DFT results

LiSr4In3 in R-3m; r2SCAN+rVV10; density ρ: 4.36 g/cm3; energy relative to competing phases: 16 meV/atom; cohesive energy (E$_{coh}$): 2.60 eV atom⁻¹; density of states at the Fermi energy: 0.56 per eV per atom
Cr$_{5}$Ba$_{5}$O$_{14}$ in P$\bar{3}$m1; DFT (r2SCAN); calculated electronic band gap: 0.0 eV
CsSbO$_{3}$ in Fd$\bar{3}$m; r2SCAN+rVV10; modulus of rigidity: 77 GPa; E: 193 GPa
kesterite CZTS; DFT (r2SCAN); BTE-calculated LTC along the a axis at 300 K using r2SCAN: 9.29 W/(m·K); κ$_{lat}$,b (300 K, BTE, r2SCAN): 9.29 W/(m·K); r2SCAN BTE lattice thermal conductivity along c at 300 K: 9.56 W/(m·K); phonon mean free path at 50% cumulative lattice thermal conductivity at 300 K (BTE, r2SCAN): 204.2 nm; isotropic average of the lattice thermal conductivity tensor at 300 K without isotopic disorder (phonon Boltzmann equation, r2SCAN meta-GGA): 9.48 W/(m·K); r2SCAN BTE 4ph share of heat-carrying phonon scattering at T = 300 K: 17.6 %; vs experiment: thermal conductivity 4.72 W/(m K) (300 K), thermal conductivity 5.1 W/(m K) (single crystal, 295 K, 3-omega method)
actinium phosphide in Fm$\bar{3}$m; DFT (r2SCAN); net magnetization: 0.0 Bohr magnetons per atom
HfTa3C2 in P-3m1, (10-12) surface; DFT (r2SCAN); surface formation energy: 2.3 J m-2
B1 magnesium sulfide; r2SCAN with independent particles and HSE06's gap, at 589 nm; birefringence Δn at 589 nm for a photon energy below the direct gap: 0.000; refractive index n at 589 nm (below the direct band gap): 2.32
Sc5AsSe5 in C2/m; phonons alone in r2SCAN, at 300 K; r2SCAN electron mean free path at 300 K, including any spin-orbit correction: 8.3 nm; resistivity due to phonon scattering at 300 K, calculated with the r2SCAN functional and any correction for spin-orbit interaction: 28.45 μΩ-cm
Ti$_{4}$AsN$_{3}$ in P6$_{3}$/mmc; DFT (r2SCAN); modulus of rigidity: 154 GPa; E: 381 GPa
Rb2GeBr2F4 in I4/mmm; optB86b-vdW; formation energy: -2.3 eV atom⁻¹
ditungsten boride(112) in I4/mcm; DFT (r2SCAN); surface formation energy: 3.5 J m-2
Zr$_{8}$O$_{3}$N$_{2}$(310) in C2/m; DFT (r2SCAN); surface formation energy: 1.9 J m-2
zinc-blende Ge$_{0.5}$Si$_{0.5}$; DFT (r2SCAN); calculated electronic band gap: 0.8 eV; vs experiment: Ge0.5Si0.5 (alloy, amorphous): optical gap 1.43 eV (film, hydrogenated a-Si,Ge:H, about 50 at.% Ge, magnetron sputtered, Tauc plot)
GaMnCuSe$_{3}$ in Cc, temperature: 300; Boltzmann equation in r2SCAN (remark: without scattering by spins); Tr(κ$_{L}$)/3 (r2SCAN, T = 300 K): 4.6 W/(m·K); minimum principal component of κ$_{ph}$(300 K) from the BTE at the r²SCAN level: 4.32 W/(m·K); r2SCAN Boltzmann-transport lattice thermal conductivity anisotropy (highest/lowest direction) at 300 K: 1.15
copper zinc silicon sulfide in Pmn2$_{1}$; DFT (r2SCAN); BTE-calculated LTC along the a axis at 300 K using r2SCAN: 7.88 W/(m·K); κ$_{lat}$,b (300 K, BTE, r2SCAN): 6.57 W/(m·K); r2SCAN BTE lattice thermal conductivity along c at 300 K: 8.53 W/(m·K); phonon mean free path at 50% cumulative lattice thermal conductivity at 300 K (BTE, r2SCAN): 203.6 nm; isotropic average of the lattice thermal conductivity tensor at 300 K without isotopic disorder (phonon Boltzmann equation, r2SCAN meta-GGA): 7.72 W/(m·K); r2SCAN BTE 4ph share of heat-carrying phonon scattering at T = 300 K: 13.0 %
In2Ti2O7 in Fd-3m; hybrid DFT (HSE06); calculated smallest direct gap: 2.28 eV; calculated E$_{g}$^SOC: 2.06 eV; density ρ: 5.96 g/cm3; energy relative to competing phases: 126 meV/atom
Co$_{3}$Cu$_{3}$Te$_{2}$O$_{12}$ in R$\bar{3}$; r2SCAN+U with independent particles and r2SCAN+U's gap; electronic contribution to the relative permittivity at the independent-particle level: 4.83; linear absorption coefficient at a wavelength of 589 nm: 3.83 per μm; theoretical maximum solar cell efficiency for a film 30 nm thick: 6.0 %
AlGa$_{2}$Te$_{3}$ in C2/m; phonons at Γ and the response to a field (r2SCAN+rVV10); static dielectric constant ε$_{s}$ (AMSET input): 10.0; effective PO phonon energy ħω_PO: 25 meV
Tl$_{2}$Ho$_{6}$C(110) in Fm$\bar{3}$m; DFT (r2SCAN); surface formation energy: 1.2 J m-2
Zn$_{2}$Tm$_{5}$Te$_{2}$(100) in Cmce; r2SCAN+rVV10; electron work function: 3.7 eV
IrGe in Pnma; Ziman's formula (on r2SCAN's electron-phonon coupling, with PBEsol's spin-orbit correction); r2SCAN phonon-limited temperature coefficient of resistivity α at 300 K with any correction for spin-orbit coupling: 0.348 % per K
Hg$_{2}$MgTe$_{3}$ in Imm2, temperature: 600, bands: hse06, carriers: electrons, doping: 19; r2SCAN's bands fitted to HSE06's (with spin-orbit coupling); energy gap E$_{g}$ of the band structure used, at the HSE06+SOC level: 0.73 eV
Zn2GeO4 in Pnma; Boltzmann equation in the hybrid HSE06; proportion of lattice thermal conductivity due to interband phonon tunnelling at 300 K (Boltzmann transport, HSE06): 1.78 %; max-to-min anisotropy ratio of the phonon thermal conductivity at 300 K from HSE06 BTE calculations: 1.43; lattice thermal conductivity along the least conductive direction at 300 K (BTE, HSE06): 10.19 W/(m·K); mean ratio of phonon linewidth to phonon frequency at 300 K from the Boltzmann equation with HSE06 force constants: 1.27 %; HSE06 lattice thermal conductivity κ$_{lat}$ at 300 K, averaged over x, y and z: 12.7 W/(m·K)
Sc$_{2}$Ba$_{2}$O$_{5}$ in Pbam; DD-RSH-CAM with spin-orbit coupling; calculated DD-RSH-CAM minimum direct gap minus fundamental gap: 0.14 eV